{"compound": "Ta₄Fe₃", "space_group": "P6/mmm", "method": "DFT-r2SCAN", "shear modulus [GPa]": 106, "modulus of elasticity in tension [GPa]": 270}
{"compound": "Ca₂(Se₂O₅)(SeO₃)", "space_group": "P1̄", "method": "DFT-r2SCAN", "total magnetic moment per atom [Bohr magnetons per atom]": 0.0}
{"compound": "Ca2Zn3Ge", "space_group": "Pmc21", "method": "r2SCAN+rVV10", "mass per unit volume [g/cm3]": 4.79, "formation energy with respect to competing phases [meV per atom]": 14, "crystal binding energy relative to isolated atoms [eV/atom]": 2.71, "DOS at the Fermi level [per eV per atom]": 0.32}
{"compound": "CaHo2ZrN4", "space_group": "Fmm2", "method": "DFT-r2SCAN", "E_form [eV/atom]": -1.9}
{"compound": "wolframite-type ScTaO4", "space_group": "P2/c", "method": "a search for hops corrected in HSE06 (with a learned potential, which alone relaxed some or all structures)", "HSE06 hybrid-functional 3D percolation barrier for oxygen vacancy hopping [eV]": 1.96}
{"compound": "ReO3-type ScF₃", "system": "non-spin-polarized", "method": "r2SCAN+rVV10", "volume [Å³ per atom]": 16, "experiment": "ScF3 (Pm-3m): volume 16.15 Å³/atom (300 K, diffraction)"}
{"compound": "MoP₂O₇(100) surface", "space_group": "C2", "method": "r2SCAN+U", "surface energy per unit area [J m⁻²]": 0.9}
{"compound": "InGa2As3", "space_group": "Cc", "system": "(101) surface", "method": "DFT-r2SCAN", "surface energy per unit area [J m⁻²]": 0.7}
{"compound": "SrCuSF", "space_group": "P4/nmm", "method": "DFT-r2SCAN", "total magnetic moment per atom [Bohr magnetons per atom]": 0.0}
{"compound": "smithsonite (ZnCO₃)", "method": "r2SCAN+rVV10", "mass per unit volume [g/cm3]": 4.51, "formation energy with respect to competing phases [meV per atom]": -127, "crystal binding energy relative to isolated atoms [eV/atom]": 5.21, "experiment": "density 4.4 g/cm³ (smithsonite)"}
{"compound": "Lu2W3O12", "space_group": "Pbcn", "method": "DFT-HSE06", "calculated bandgap [eV]": 6.3}
{"compound": "SrCu₁₁", "space_group": "I4₁/amd", "method": "DFT-r2SCAN", "E_form [eV/atom]": 0.0}
{"compound": "Sr₃Pd₂Zn₂P₄(0001) surface", "space_group": "P3̄m1", "method": "DFT-r2SCAN", "remark": "on (0001), with the saddle 0.06 eV below the gas", "energy barrier for dissociating gaseous H₂S on the surface (r²SCAN) [eV]": 0.00}
{"compound": "Fe₂Pt₃Al(101) surface", "space_group": "P4/mmm", "method": "DFT-r2SCAN", "surface energy per unit area [J m⁻²]": 2.0}
{"compound": "Ti₄SiN₂(202̄3) surface", "space_group": "P6₃/mmc", "method": "DFT-r2SCAN", "E_vac − E_F [eV]": 3.5}
{"compound": "Ca₇Mg₂₄CrO₃₂", "space_group": "C2/m", "method": "r2SCAN0", "mass per unit volume [g/cm3]": 3.64, "formation energy with respect to competing phases [meV per atom]": 105}
{"compound": "Ag₃PbP₇", "space_group": "P2₁/m", "method": "DFT-HSE06", "N_v*K* for holes (HSE06)": 3.6, "HSE06 hole effective mass along the lightest direction [mₑ]": 0.41, "m_h* in the heaviest direction (HSE06) [mₑ]": 1.63, "smallest HSE06-calculated vertical energy distance from the hole band to the next band near the VB edge [eV]": 0.03, "assured p-type complexity factor at the HSE06 level": 3.6, "assured hole DOS mass m_dh calculated with the HSE06 hybrid functional [mₑ]": 1.69}
{"compound": "CaMg4Au2", "space_group": "P42/mnm", "system": "interstitial H", "method": "DFT-r2SCAN", "binding energy of an extra hydrogen atom to the host lattice [eV]": -0.06, "relaxation volume Ω_rel of an interstitial hydrogen atom [Å^3]": 2.5, "change in total magnetization of the cell upon insertion of one H atom [μ_B]": 0.00}
{"compound": "ZnSnSbP", "space_group": "I212121", "method": "r2SCAN+rVV10", "volume [Å³ per atom]": 26}
{"compound": "Cu₂ZnGeTe₂S₂(100) surface", "space_group": "C2", "method": "DFT-r2SCAN", "valence band maximum below the vacuum level [eV]": 4.8}
{"compound": "TmBiTe3", "space_group": "R3m", "system": "neutral Te vacancy", "method": "r2SCAN+D4", "remark": "4f moments left out", "ΔM_tot per vacancy [μ_B]": 0.00}
{"compound": "Ca₃InO", "space_group": "Pm3̄m", "method": "DFT-r2SCAN", "mass per unit volume [g/cm3]": 3.63, "formation energy with respect to competing phases [meV per atom]": -2, "crystal binding energy relative to isolated atoms [eV/atom]": 3.88, "DOS at the Fermi level [per eV per atom]": 0.62}
{"compound": "CoMoSeO₆", "space_group": "P2₁", "method": "r2SCAN+U+rVV10", "volume [Å³ per atom]": 12}
{"compound": "Al₈Te₁₂S₃", "space_group": "C2/c", "method": "r2SCAN+rVV10", "total magnetic moment per atom [Bohr magnetons per atom]": 0.0}
{"compound": "Sc₁₆Co₂₄Ir₇Ag", "space_group": "C2/m", "method": "DFT-r2SCAN", "calculated bandgap [eV]": 0.0}
{"compound": "FeBe₈Si₇As₁₂P₄", "space_group": "P1", "method": "DFT-r2SCAN", "E_form [eV/atom]": -0.3}
{"compound": "HfRuGa", "space_group": "P6̄2m", "method": "DFT-r2SCAN", "shear modulus [GPa]": 106, "modulus of elasticity in tension [GPa]": 268}
{"compound": "Pt₃Sn₂(110) surface", "space_group": "Cmcm", "method": "DFT-r2SCAN", "E_vac − E_F [eV]": 4.5}
{"compound": "LaMg5Ni2", "space_group": "Immm", "method": "DFT-r2SCAN", "shear modulus [GPa]": 22, "modulus of elasticity in tension [GPa]": 58}
{"compound": "LiSi₂N₃", "space_group": "Cmc2₁", "method": "r2SCAN+rVV10", "mass per unit volume [g/cm3]": 3.02, "formation energy with respect to competing phases [meV per atom]": -110, "crystal binding energy relative to isolated atoms [eV/atom]": 5.65}
{"compound": "double perovskite Ba₂MgUO₆", "method": "G₀W₀@r2SCAN", "one-shot GW band gap [eV]": 5.09}
{"compound": "Ti₄MnBi₂", "space_group": "I4/mcm", "method": "DFT-r2SCAN", "bulk elastic modulus [GPa]": 82}